HSE06 run on MnP-type PtGe finished: calculated band gap = 0.00 eV [expt.: band gap = 0 eV (a metal, no gap)]
HSE06 run on orthorhombic GaAlBaSe4 (space group #40), -1.5% uniaxial strain parallel to [001] finished: calculated band gap = 3.41 eV
DD-r²SCANH run on rhombohedral KGeH3 (space group #160) finished: calculated band gap = 3.11 eV
mBEEF run on hexagonal SnZrScN (space group #186) finished: calculated band gap = 0.00 eV
r2SCAN run on monoclinic Be2SrBa3As4 (space group #8) finished: calculated band gap = 0.00 eV
HSE06 run on trigonal NbVZrN3 (space group #156) finished: calculated band gap = 0.00 eV
HSEsol run on hexagonal GaCuMn (space group #194), ε_biax = +0.8% in the (11-20) plane finished: calculated band gap = 0.00 eV
GAM run on trigonal IrNaS2 (space group #164) finished: calculated band gap = 1.25 eV